Simulation summary

tetragonal CrWN2 (space group I4mm, No. 107) / DFT (LDA) / electronic density of states near the Fermi level (within about 0.2 eV): 0.578 states/eV per atom / average band velocity magnitude at EF: 3.631 10⁵ m/s
BaCa2PbO (space group P4/mmm) / DFT-PBE / heat of formation: -1.40 eV atom⁻¹
Pb4SnSe3Te2 (space group R3m) / MACE-MPA-0 (machine-learned potential) (remark: without LO-TO splitting) / highest phonon wavenumber at q = 0 (without LO–TO splitting): 152 cm^-1
TaMoS2Se2 (space group Cm) / DFT (LDA) / computed band gap Eg: 0.00 eV
ordered Cd0.5Zn0.5Te, (110) surface slab, ca. 9 Å thick / HSE06@PBE / computed direct band gap: 2.378 eV
Ni4AgZn5 (space group P4/mmm), Fe substituting for Ni (site 2 of 2), 12.5% Fe / DFT-PBE / cell parameter a: 2.752 Å / c lattice constant: 17.16 Å / average distance from the impurity site to the 12 nearest atoms: 2.619 Å / per-atom volume change ΔV/V0: 0.533 %
Cs5Sr2BiSb2 (space group I4mm), (100) surface, 12.0 Å film / hybrid DFT (HSE06) / conduction band minimum below the vacuum level: 1.82 eV
trigonal Mg3SSe2 (space group P3m1, No. 156) / MS2 (remark: doubtful: it includes the strain energy of another functional's geometry) / heat of formation: -1.42 eV atom⁻¹
trigonal tantalum heminitride (space group P-3m1, No. 164) / DFT-PBE / electronic density of states near the Fermi level (within about 0.2 eV): 0.388 states/eV per atom / average band velocity magnitude at EF: 6.488 10⁵ m/s
monoclinic Ni2Co2GeSi3 (space group Pm, No. 6) / PET-OMat-S (machine-learned potential) / mean atomic volume: 12.3 Å^3/atom
Pd3P2S8 (space group P-3m1), sheet, 1 layer / PBE+D3(BJ) / heat of formation: -0.28 eV atom⁻¹
(0 0 1) monoclinic sodium metaantimonite surface (space group C2/c, No. 15), t_film = 10.9 Å / DFT (LDA) / conduction band minimum below the vacuum level: 3.35 eV
EuO, (110) film, about 9 Å thick / DFT (r2SCAN) (remark: doubtful) / electronic density of states near the Fermi level (within about 0.2 eV): 0.618 states/eV per atom / spin polarization ratio near the Fermi energy: 99.20 %
trigonal Ga2InScO6 (space group P-3m1, No. 164) / HSE03 / computed largest spacing between adjacent energy levels near the Fermi level: 3.572 eV / computed electronic gap between occupied and empty levels: 3.572 eV
(1 1 0) chalcopyrite zinc germanium diarsenide surface (space group I-42d, No. 122), t_film = 4.0 Å / DFT (LDA) / mean nearest-neighbour distance: 2.346 Å / film thickness measured between the outermost atomic centers: 2.811 Å / minimum atomic pair distance r_min: 2.337 Å
TaSiC2 (space group P63mc) / DFT (r2SCAN) / electronic density of states near the Fermi level (within about 0.4 eV): 0.333 states/eV per atom
Heusler AlFe2Mn (space group Fm-3m, No. 225) / DFT-PBE / electronic density of states near the Fermi level (within about 0.4 eV): 0.853 states/eV per atom / spin polarization ratio near the Fermi energy: 74.39 % / largest local magnetic moment (spin contribution): 2.306 μB
Sn3SSe5, Bi(Se) center (site 4 of 5) in a sheet, substituted fraction x = 1/15 / vdW-DF2 (remark: doubtful: the moment doesn't fit the electron count, so bands are partly filled on this k-mesh) / computed electronic gap between occupied and empty levels: 0.000 eV
(1 1 1) cubic nickel disilicide surface (space group Fm-3m, No. 225), t_film = 9.4 Å / WC (remark: doubtful: it includes the strain energy of another functional's geometry) / surface energy per unit area: 1.19 J m-2
tetragonal SnPb3SeTe3 (space group P4/mmm, No. 123), Bi(Se) center, substituted fraction x = 1/4 / DFT-PBE / substitutional energy: 1.59 eV
rutile-type silicon(IV) oxide, V(Si)^{0} center, (001)-oriented, in-plane biaxial strain of -3.6%, supercell size 24 atoms / DFT-PBE (remark: doubtful: the moment doesn't fit the electron count, so bands are partly filled on this k-mesh) / total spin moment per cell: 3.355 μB / largest local magnetic moment (spin contribution): 0.508 μB
(11-20) rhombohedral sodium bismuth disulfide surface (space group R-3m, No. 166), t_film = 4.0 Å / PBE+D3(BJ) (remark: doubtful: it includes the strain energy of another functional's geometry) / surface energy per unit area: 0.56 J m-2
tetragonal NiCoSi4 (space group P4/mmm, No. 123), Pt(Ni) center, substituted fraction x = 1/4 / DFT-PBE / substitutional energy: 0.15 eV
4H-carborundum, Si(i)^{0} center, supercell size: 32 atoms / DFT-PBE / computed largest spacing between adjacent energy levels near the Fermi level: 0.304 eV / computed electronic gap between occupied and empty levels: 0.000 eV; vs measured: undoped SiC (4H, P63mc): band gap = 3.2 eV (298 K)
(11-20) trigonal ordered Mg0.5Cd0.5S surface (space group P3m1, No. 156), t_film = 6.2 Å / DFT-PBEsol / conduction band minimum below the vacuum level: 3.38 eV
monoclinic In2Al3As3Sb2 (space group Cm, No. 8) / PBE+D3(BJ) (remark: doubtful: it includes the strain energy of another functional's geometry) / formation energy referenced to the Cm phases of In5As3Sb2 and Al5As3Sb2: 12.19 meV/atom
(1 0 0) monoclinic GeSi2 surface (space group C2/m, No. 12), 5.9 Å film with H-terminated surfaces / HSE06@PBE / IP: 5.24 eV
orthorhombic ordered Hf0.25Zr0.75O2 (space group Pmm2, No. 25), V(O)^{0} center (site 6 of 6), 24-atom cell, chemical potentials of the pure elements / SevenNet-0 (machine-learned potential) / defect formation energy: 6.25 eV
(1 0 0) orthorhombic sodium magnesium trifluoride surface (space group Pnma, No. 62), t_film = 8.2 Å / DFT (r2SCAN) / IP: 8.50 eV
orthorhombic TaTiSi4 (space group Amm2, No. 38) / DFT (r2SCAN) / mean atomic volume: 14.4 Å^3/atom
trigonal copper aluminium ditelluride (space group P-3m1, No. 164) / DFT-PBEsol / electronic density of states near the Fermi level (within about 0.4 eV): 0.300 states/eV per atom
cubic perovskite lanthanum aluminium oxide / DFT-PBEsol / mean atomic volume: 10.8 Å^3/atom; vs measured: volume = 11.08 Å³/atom (diffraction)